Calculated properties

We ran vdW-DF-cx on a (0 0 1) slab of layered perovskite distrontium ruthenate (19.0 Å thick layer) and found that its average DOS within approximately ±0.2 eV of the Fermi level is 0.511 states/eV per atom.

We ran TM on LaPb in I41/amd (remark: doubtful: it includes the strain energy of another functional's geometry) and found that its E_f is -0.6 eV/atom.

We ran DFT-PBEsol on the (001) surface of Mg5Pd6Sn in P2/m (19.9 Å film) and found that its average DOS within approximately ±0.2 eV of the Fermi level is 0.415 states/eV per atom.

When a (110)-oriented film of MnCoPtGa (~8 Å thick, outermost Co replaced by Ir) is calculated with DFT-r2SCAN, the average DOS within approximately ±0.2 eV of the Fermi level is 0.444 states/eV per atom, the spin polarization near the Fermi level is -13.80 % and the maximum site-projected spin moment is 4.096 μB.

When a N-on-O substitution in molybdenum oxytetrachloride (MoOCl₄) in I4, tetragonal (on 1 of 4 sublattice sites) is calculated with r2SCAN+rVV10, the net μ_spin per cell is 1 μB and the maximum site-projected spin moment is 0.228 μB.

When the (11-20) surface of Rb2HfF6 in P-3m1 (6.1 Å film) is calculated with DFT-PBEsol, the ionization potential is 8.0 eV.

We ran HSEsol on a (0 1 0) slab of KBr₂ in C2/m, monoclinic (7.4 Å thick layer) and found that its computed band gap is 3.2 eV.

We ran DFT-r2SCAN on the (11-20) surface of CaScPt2Ga2 in P-3m1 (8.7 Å film) and found that its work function is 3.8 eV.

We ran rMS-RPBEl on a (1 1 0) slab of TiFeCuAl in F4̄3m, cubic (8.3 Å thick layer) and found that its total magnetic moment per atom is 0.2 μ_B/atom.

We ran DFT-HSE06 on a (1 1 0) slab of Y₃ScIn₄ in P4/mmm, tetragonal (7.7 Å thick layer) (remark: doubtful: it includes the strain energy of another functional's geometry) and found that its surface formation energy is 1.0 J m-2.

We ran DFT-r2SCAN on a (112̄0) slab of HfZrCTe in P3̄m1, trigonal (7.0 Å thick layer) and found that its average DOS within approximately ±0.2 eV of the Fermi level is 0.564 states/eV per atom.

We ran DFT-r2SCAN on a Sb-on-Pd substitution (9-fold site) in Pd₃S in Cmcm, orthorhombic (on 1 of 24 sublattice sites) and found that its average DOS within approximately ±0.4 eV of the Fermi level is 0.516 states/eV per atom.

We ran DFT-r2SCAN on MoWPt₄ in C2/m, monoclinic and found that its average distance between Mo and its 12 nearest neighbours is 2.775 Å.

We ran vdW-DF on a (0 0 1) slab of La₃Ag₃In in P1̄, triclinic (14.6 Å thick layer) and found that its average DOS within approximately ±0.2 eV of the Fermi level is 1.055 states/eV per atom.

We ran r2SCAN+D3(BJ)-ATM on Zr4Au4Al3Ga in P-43m and found that its electron effective mass is 0.42 m₀.

When Hf2ZrNiPd3As4 in Cm is calculated with optB88-vdW, the computed band gap is 0.4 eV.

When BaSrCd2Sb2Br2 in P2/m is calculated with DFT-PBEsol, the theoretical density is 5.435 g/cc, the average nearest-neighbour interatomic distance is 2.970 Å, the unit-cell edge length a is 8.265 Å, the b-axis lattice constant is 4.775 Å, the unit cell dimension c is 13.49 Å and the lattice parameter β (conventional cell) is 101.6 degrees.

We ran DFT-r2SCAN on a neutral In-on-Ba antisite (site 1 of 3) in Ba4In2O in P21/m (28-atom cell, from the pure elements) and found that its E_form is 1.4 eV.

When a neutral Ir vacancy (site 1 of 3) in Y2MnIr4Si3 in P-4m2 (30-atom cell, from the pure elements) is calculated with PET-OMat-S (machine-learned potential) (remark: not the ground state), the E_form is 2.6 eV.

When NbMoPd₄ in Pmmm, orthorhombic is calculated with DFT-PBEsol, the E_f is -0.3 eV/atom.

In the lab, SrHfO3 (Pnma) shows a band gap of 6.1 eV (film, spectroscopic ellipsometry). We ran GW (G₀W₀@HSE06) on a vanadium-on-Sr substitution in strontium hafnate (SrHfO₃) in Pnma, orthorhombic (on 1 of 8 sublattice sites) and found that its computed widest gap in the density of states around EF is 3.755 eV and its computed gap between the highest occupied and lowest unoccupied levels is 3.755 eV.

We ran PET-OMat-S (machine-learned potential) on Gd₃ScCu₁₆Ga₄ in P4̄3m, cubic and found that its shear modulus (VRH average) is 39.27 GPa, its VRH-averaged elastic modulus E is 104.5 GPa, its maximum zone-centre phonon frequency ω_max of the modelled cell is 292.2 cm-1, its Voigt-Reuss-Hill Poisson ratio ν_VRH is 0.330, its polycrystalline longitudinal elastic wave velocity vl is 4.286 km/s and its speed of sound (shear waves, polycrystal) is 2.158 km/s.

We ran TM on a C-on-N substitution in ZnHfN₂ in I4̄2d, tetragonal (on 1 of 16 sublattice sites) (remark: doubtful: it includes the strain energy of another functional's geometry) and found that its ΔE_sub is 3.9 eV.

We ran r2SCAN+D3(BJ) on W₄ReS₉Te in Cm, monoclinic and found that its average DOS within approximately ±0.4 eV of the Fermi level is 0.244 states/eV per atom, its spin polarization near the Fermi level is 17.60 % and its maximum site-projected spin moment is 0.620 μB.